{"formula": "rhombohedral Ag6SiMoO8", "sg": "No. 146", "xc": "DFT-PBE", "enthalpy of formation [eV per atom]": -1.05}
{"formula": "orthorhombic TlCl (thallium chloride)", "sg": "No. 63", "case": "+1% (100) biaxial strain", "xc": "DFT-PBEsol", "m_h* (harmonic average over directions) [mₑ]": 0.469, "strain energy [meV atom⁻¹]": 0.491, "direction-averaged in-plane stress σ_ip (positive for tension) [GPa]": 0.311, "measured": "unstrained TlCl (CsCl structure, Pm-3m): hole mass = 0.98 m_e (along perpendicular, polaron mass, X point)"}
{"formula": "YbSi", "sg": "Cmcm", "case": "+1% biaxial strain in the (100) plane", "xc": "DFT-PBE", "remark": "doubtful", "density of states N(E) averaged over approximately E_F ± 0.2 eV [states/eV per atom]": 0.397, "average Fermi velocity [10⁵ m/s]": 3.974, "strain energy [meV atom⁻¹]": 1.667}
{"formula": "trigonal GaAl5N6 (gallium aluminum nitride)", "sg": "No. 157", "xc": "DFT-PBE", "remark": "without LO-TO splitting", "highest optical phonon frequency at Γ [cm^-1]": 709}
{"formula": "Cs4HfTiCl12", "sg": "R-3m", "case": "at 4 GPa", "xc": "RPBE", "calculated E_g^dir [eV]": 2.417}
{"formula": "In4BSb5", "sg": "R3m", "xc": "vdW-DF", "enthalpy of formation [eV per atom]": 0.12}
{"formula": "Pb2ZrTiO6", "sg": "I4mm", "case": "+1% uniaxial strain along [001]", "xc": "DFT-PBE", "volume per atom [Å³ per atom]": 14.2}
{"formula": "orthorhombic Ti2HfCN2", "sg": "No. 44", "case": "-1% uniaxial strain parallel to [100]", "xc": "PET-MAD-S 1.6 (machine-learned potential)", "volume per atom [Å³ per atom]": 10.5}
{"formula": "Al3SbAs2", "sg": "P3m1", "xc": "SevenNet-0 (machine-learned potential)", "C44 [GPa]": 21.58, "ν (Hill average)": 0.319, "H_V (empirical estimate) [GPa]": 3.654, "polycrystalline P-wave velocity [km s⁻¹]": 4.877, "S-wave velocity of the polycrystalline material [km s⁻¹]": 2.517, "elastic-constant Debye temperature T_D [K]": 284.9}
{"formula": "Nb4MnS8", "sg": "P63/mmc", "xc": "MACE-MPA-0 (machine-learned potential)", "remark": "not the ground state", "volume per atom [Å³ per atom]": 18.4, "measured": "volume = 18.39 Å³/atom (diffraction)"}
{"formula": "monoclinic WMoGe2Si2", "sg": "No. 8", "case": "-1% (010) biaxial strain", "xc": "DFT-PBE", "calculated electronic band gap [eV]": 0.00}
{"formula": "trigonal Ga2AlAs3 (gallium aluminum arsenide)", "sg": "No. 156", "case": "-1.6% (10-10) biaxial strain", "xc": "PBE+D4", "strain energy [meV atom⁻¹]": 5.465, "direction-averaged in-plane stress σ_ip (positive for tension) [GPa]": -2.447}
{"formula": "trigonal Au-Cu-Sn compound AuCuSn2", "sg": "No. 156", "case": "-3.6% (0001) biaxial strain", "xc": "optB88-vdW", "density of states N(E) averaged over approximately E_F ± 0.4 eV [states/eV per atom]": 0.352, "direction-averaged in-plane stress σ_ip (positive for tension) [GPa]": -4.683}
{"formula": "InAl3O6", "sg": "R3", "xc": "DFT-PBEsol", "lowest ω_opt(Γ) (< 0 if imaginary) [cm^-1]": 175.9, "mean high-frequency relative permittivity": 3.701, "isotropically averaged refractive index n(λ → ∞)": 1.924, "n_e − n_o": -0.029}
{"formula": "monoclinic Ti-Al compound TiAl", "sg": "No. 10", "case": "shear strain of +4.5% between the [001] and [010] directions", "xc": "rev-vdW-DF2", "calculated electronic band gap [eV]": 0.00, "measured": "unstrained TiAl (P4/mmm): band gap = 0 eV (metallic, no gap)"}
{"formula": "hexagonal SnO2 (tin oxide)", "sg": "No. 186", "xc": "PBE+D3(BJ)", "CBM effective mass [mₑ]": 0.25, "measured": "SnO2 (P42/mnm): electron mass = 0.3 m_e (density-of-states)"}